Calculated properties

hybrid DFT (HSE06) gives Pb4SSe2Te (space group R3m) a calculated direct band gap of 0.928 eV.
hybrid DFT (HSE06) gives NaSrAlH₆ (space group F4̄3m, #216) (under +1.5% shear between [001] and [110]) a calculated direct band gap of 3.620 eV, an energy relative to the unstrained structure of 0.216 meV/atom and a stress in shear of 0.381 GPa.
revM11 gives Ca2AuP (space group Fm-3m) a calculated direct band gap of 4.233 eV.
r²SCANh predicts that CuNbO₃ (space group C2/m, #12) (under biaxial strain of -1% in the (001) plane) has a calculated direct band gap of 2.090 eV, an energy relative to the unstrained structure of 0.987 meV/atom and an average in-plane stress (tensile positive) of -1.180 GPa. Experimentally, unstrained CuNbO3 (C2/m) has a smallest direct gap of 2.09 eV (powder, diffuse reflectance).
hybrid DFT (HSE06) predicts that MgZn2S3 (space group I-4m2) (+1.5% shear strain between [001] and [110]) has a calculated direct band gap of 3.642 eV.
hybrid DFT (HSE06) gives ordered Hg₀.₅Mg₀.₅C₂N₂S₂ (space group I4̄, #82) a calculated direct band gap of 3.880 eV and a hole effective mass (harmonic mean over directions) of 3.075 m₀.
DFT-PBEsol gives CsCl-type KH (space group Pm-3m) (+1.2% biaxial strain in the (001) plane) a calculated direct band gap of 3.418 eV.
HSEsol gives K2LiAs (space group R3m) a calculated direct band gap of 0.864 eV.
DSH gives B₂NP (space group I4̄2d, #122) a calculated direct band gap of 3.494 eV.
PBEsol0 gives MgScIrSn (space group F4̄3m, #216) a calculated direct band gap of 2.087 eV.
hybrid DFT (HSE06) predicts that AlP (space group P42/mnm) (-1.5% biaxial strain in the (100) plane) has a calculated direct band gap of 2.757 eV. In the lab, unstrained AlP (phase not stated) shows a smallest direct gap of 3.62 eV (77 K).
r²SCAN+SOC gives M-yttrium orthotantalate (space group C2/c, #15) a calculated direct band gap of 4.815 eV. Experimentally, it has an optical gap of 5.0 eV (single crystal, absorption edge from Tauc plots of polarized transmittance).
DD-r²SCANH predicts that rocksalt strontium monosulfide (space group Fm3̄m, #225) (+1.6% strain along [111], no Poisson relaxation) has a calculated direct band gap of 4.695 eV. Experiment gives unstrained SrS (NaCl type, Fm-3m) a smallest direct gap of 4.83 eV (single crystal, 2 K, direct gap at X point).
DFT-PBEsol gives Cd2GeO4 (space group I-42m) a calculated direct band gap of 1.512 eV.
hybrid DFT (HSE06) gives CsCdAs (space group C2/m, #12) a calculated direct band gap of 1.208 eV.
WC predicts that InAl₂PAs₂ (space group I4̄m2, #119) (1 GPa) has a calculated direct band gap of 1.175 eV.
HSE12 predicts that Ga4NP3 (space group Amm2) has a calculated direct band gap of 0.221 eV.
DFT-PBEsol predicts that two-layer pseudowollastonite (CaSiO3) (space group C2/c) has a calculated direct band gap of 4.756 eV.
HSEsol+SOC predicts that Ag₂SiS₃ (space group P2₁/c, #14) has a calculated direct band gap of 2.629 eV.
M11 gives ordered In₀.₅Al₀.₅P (space group R3m, #160) a calculated direct band gap of 7.027 eV. In experiments on In0.5Al0.5P (zincblende random alloy, F-43m), the smallest direct gap is 2.6 eV (film, low-temperature optical absorption).
GW (G0W0@r²SCAN) gives Cd2YAsO6 (space group R3) a calculated direct band gap of 3.601 eV.
hybrid DFT (HSE06) predicts that RbKAuBi (space group Ama2) has a calculated direct band gap of 1.421 eV, a hole effective mass (harmonic mean over directions) of 1.063 m₀, a shear modulus (VRH average) of 6.36 GPa, a Young's modulus (Voigt–Reuss–Hill average) of 16.68 GPa, a Voigt-Reuss-Hill Poisson ratio ν_VRH of 0.310 and a polycrystalline longitudinal elastic wave velocity vl of 2.008 km s⁻¹.
hybrid DFT (HSE06) predicts that ordered K₁.₅Rb₀.₅S (space group P4̄m2, #115) (0.5 GPa) has a calculated direct band gap of 3.238 eV.
QSGW gives SrYScTe₄ (space group P2/m, #10) (under biaxial strain of +2.4% in the (001) plane, other dimensions fixed) a calculated direct band gap of 1.847 eV.